First-principles data

Ta3AlC2 [P63/mmc], -1% uniaxial strain along [0001]
functional: PBEsol
volume per atom: 13.0 Å^3/atom
lab value: unstrained Ta3AlC2 (P63/mmc): volume 13.18 Å³/atom (293 K, diffraction)

SnHfS4 [I212121]
functional: PET-OMAD-S (machine-learned potential)
volume per atom: 24.0 Å^3/atom

beta-GaSe [P63/mmc], -2.4% biaxial strain in the (0001) plane
functional: CHGNet 0.3.0+D3(BJ) (machine-learned potential)
volume per atom: 23.2 Å^3/atom
lab value: unstrained GaSe (P63/mmc): volume 24.13 Å³/atom (diffraction)

CrWTaC [P-3m1], P-3m1 order with 17% unlike pairs
functional: PBE
volume per atom: 13.1 Å^3/atom

monoclinic tantalum ditelluride [C2/m]
functional: r²SCAN+D3(BJ)
volume per atom: 26.5 Å^3/atom
lab value: volume 26.32 Å³/atom (diffraction)

NiHgAsBr [P3m1]
functional: PBEsol
volume per atom: 22.4 Å^3/atom

SnTiPb2O6 [P4/mmm]
functional: PBE
volume per atom: 13.2 Å^3/atom

SnIn2ZnO6 [R-3]
functional: SevenNet-l3i5 (machine-learned potential)
volume per atom: 12.9 Å^3/atom

bcc gold
functional: RPBE
volume per atom: 18.7 Å^3/atom
lab value: Au (Fm-3m): volume 16.96 Å³/atom (diffraction)

VSi [Cmmm]
functional: PBE
volume per atom: 13.0 Å^3/atom

GaIn3Sb4 [R3m]
functional: PBE
volume per atom: 35.2 Å^3/atom

palladium [Im-3m]
functional: MEAM (force field)
volume per atom: 14.1 Å^3/atom
lab value: Pd (Fm-3m): volume 14.71 Å³/atom (diffraction)

Ga3PAsSb [Imm2]
functional: PET-MAD-S 1.6 (machine-learned potential)
volume per atom: 23.8 Å^3/atom

Sc2YN3 [P-3m1], -1% uniaxial strain along [0001]
functional: PET-OMat-S+D3(BJ) (machine-learned potential)
volume per atom: 12.2 Å^3/atom

Ag3Ca3SbPAs [P-6], -0.5% biaxial strain in the (0001) plane
functional: SevenNet-0 (machine-learned potential)
volume per atom: 22.3 Å^3/atom

AlFe2BiO6 [R3], -1.6% biaxial strain in the (0001) plane
functional: PET-OMat-S (machine-learned potential)
volume per atom: 11.2 Å^3/atom

In5Sb3As2 [I-4m2], -2.25% biaxial strain in the (001) plane
functional: PET-OMat-S (machine-learned potential)
volume per atom: 33.0 Å^3/atom

MgGaInO4 [R3m]
functional: PBE
volume per atom: 12.1 Å^3/atom

cadmium titanium oxide [Imma]
functional: SevenNet-l3i5 (machine-learned potential)
volume per atom: 11.4 Å^3/atom
lab value: CdTiO3 (Pna21): volume 11.03 Å³/atom (diffraction)

Fe3Cr3Ge2 [Amm2]
functional: SevenNet-l3i5 (machine-learned potential)
volume per atom: 12.0 Å^3/atom

SnNi2Li [Fm-3m]
functional: PBEsol
volume per atom: 13.0 Å^3/atom
lab value: volume 13.25 Å³/atom (diffraction)

FeMnBi2O6 [R3], +1% biaxial strain in the (0001) plane
functional: PBEsol
volume per atom: 11.8 Å^3/atom

rock-salt lead(II) telluride [Fm-3m]
functional: PET-OMat-S (machine-learned potential)
volume per atom: 35.5 Å^3/atom
lab value: volume 33.90 Å³/atom (diffraction)

AlGaY2P4 [Cm]
functional: PBEsol
volume per atom: 25.2 Å^3/atom

WAs [I41md]
functional: PBE
volume per atom: 16.5 Å^3/atom

NbZn2 [Fd-3m]
functional: PBE
volume per atom: 15.2 Å^3/atom
lab value: NbZn2 (P63/mmc): volume 15.02 Å³/atom (diffraction)

AlCuIr [F-43m]
functional: MS2
volume per atom: 14.8 Å^3/atom

VZrP [Pnma]
functional: SevenNet-l3i5 (machine-learned potential)
volume per atom: 15.4 Å^3/atom
lab value: volume 15.39 Å³/atom (diffraction)

Ni5Ge3 [C2/c], at 20 GPa
functional: r2SCAN
volume per atom: 11.1 Å^3/atom

zinc-blende cadmium selenide, +1% uniaxial strain along [110]
functional: PBE
volume per atom: 30.0 Å^3/atom
lab value: unstrained CdSe (P63mc): volume 28.05 Å³/atom (diffraction)

CdSn2Se2Te [C2], C2 order with 50% unlike pairs
functional: rev-vdW-DF2
volume per atom: 28.6 Å^3/atom

RuCo2PtSi8 [Pmmm]
functional: PBEsol
volume per atom: 13.8 Å^3/atom